Simulation summary

compound	symmetry	system	theory	remark	volume [Å³ per atom]	experiment
Ag5CuSn2	Pm	-2.4% uniaxial strain along [001]	PBE+D3	-	18.0	-
V2WMoS8	Pmm2	-	DFT-LDA	-	16.4	-
HfPt7Si8	Pm	-	r2SCAN meta-GGA	-	15.5	-
Pb2TeS	Fmmm	-	SevenNet-0 (machine-learned potential)	doubtful: it relaxed to a cell whose proportions differ from the given one's by over 8%	30.5	-
BaCaPd4Bi4	I4/mmm	-	PET-OMAD-S (machine-learned potential)	-	25.4	-
titanium(IV) oxide-II	-	+1% biaxial strain in the (100) plane	PET-MAD-S 1.6 (machine-learned potential)	-	10.3	unstrained TiO2 (P42/mnm): volume 10.41 Å³/atom (diffraction)
MoSSe	P-3m1	-	PBE+D3(BJ)	-	18.5	-
InAlPBi	Pmm2	-	PET-MAD-S 1.6 (machine-learned potential)	-	28.5	-
MgNiTi2O6	R3	-	GGA-PBEsol	-	10.0	-
CaF2-type cobalt disilicide	-	at 10 GPa	r2SCAN meta-GGA	-	11.9	CoSi2 (Fm-3m) at ambient pressure: volume 12.87 Å³/atom (diffraction)
YLuO3	R32	+1% biaxial strain in the (11-20) plane	SevenNet-0 (machine-learned potential)	-	14.4	-
Sn3C	P3m1	-	vdW-DF	-	27.2	-
MgZn4O5	C2/m	+2.25% uniaxial strain along [001]	r²SCAN+D4	-	9.7	-
LiSbO2	P3m1	at 4 GPa	PBE+D3(BJ)	-	13.9	-
SnSi3O8	C2/m	at 6 GPa	WC	-	8.8	-
MgY2NiAg	Cmmm	-	GGA-PBEsol	-	21.5	-